Computed values

Crystal  Symmetry  Case  Functional  Remark  Maximum zone-center phonon frequency (no LO-TO splitting) [cm⁻¹]  measured
Ru<sub>2</sub>Ge  Fm-3m  -  PET-MAD-S 1.6 (machine-learned potential)  without LO-TO splitting  266  -
HfCuSn  F-43m  -  LDA  without LO-TO splitting  220  -
CuIn4  Pm-3m  -  PET-OMat-S (machine-learned potential)  without LO-TO splitting  225  -
Na<sub>2</sub>Ge<sub>2</sub>O<sub>5</sub>  C2/m  with the lattice vectors of Na<sub>2</sub>Ti<sub>2</sub>O<sub>5</sub>  r2SCAN  without LO-TO splitting  869  -
CsKNb2O6  R3m  -  MACE-MPA-0 (machine-learned potential)  without LO-TO splitting  823  -
Sr<sub>2</sub>IrRuFe<sub>2</sub>Si<sub>4</sub>  C222  -  r2SCAN  without LO-TO splitting  422  -
hexagonal CdSe  -  -  Stillinger-Weber (force field)  without LO-TO splitting  260  -
cubic Mg<sub>2</sub>Si  -  -  PBEsol+D3(BJ)  without LO-TO splitting  301  highest zone-centre phonon = 267 cm⁻¹ (at 300 K)
CaAuLi  Imm2  with the lattice vectors of CaAuAg  HSE06  without LO-TO splitting  335  -
LaYPt<sub>2</sub>  Amm2  -  optB88-vdW  without LO-TO splitting  150  -
Sc4Sb3S  Cmmm  -  PBEsol  without LO-TO splitting  263  -
AlBr<sub>2</sub>I  P-1  at a pressure of 6 GPa  HSE06+D3  without LO-TO splitting  452  -
Cd<sub>2</sub>HgZnSe<sub>4</sub>  Cm  -  PET-OMat-S (machine-learned potential)  without LO-TO splitting  192  -
In<sub>2</sub>SnS  I-42d  +2.25% [110] uniaxial strain, lateral dimensions fixed  PBEsol  without LO-TO splitting  219  -
LaNiAl  C2/m  -  PBEsol  without LO-TO splitting  316  -
K<sub>2</sub>MgTiTe<sub>4</sub>  I-42m  -  HSE06  without LO-TO splitting  292  -
MgZnTe<sub>2</sub>  I-42d  +0.5% equibiaxial strain in (110)  PET-OMAD-S (machine-learned potential)  without LO-TO splitting  252  -
MnIrPtAu  Pmmm  with the lattice vectors of TiIrPtAu  PBEsol  without LO-TO splitting  195  -
Rb<sub>2</sub>MgHgF<sub>6</sub>  Fm-3m  -  PBEsol  without LO-TO splitting  490  -
Ba2In2O5  Ima2  +2% biaxial strain in the (001) plane  r2SCAN  without LO-TO splitting  627  -
ScNi5  F-43m  +1.6% biaxial strain in the (111) plane  HISS  without LO-TO splitting  394  -
ZrV<sub>4</sub>W  F-43m  -  PET-OMat-S (machine-learned potential)  without LO-TO splitting  336  -
AuInAg<sub>2</sub>  P4/mmm  -  HSE06  without LO-TO splitting  140  -
Hg<sub>5</sub>ZnS<sub>2</sub>Te<sub>4</sub>  P3m1  -  PBEsol  without LO-TO splitting  294  -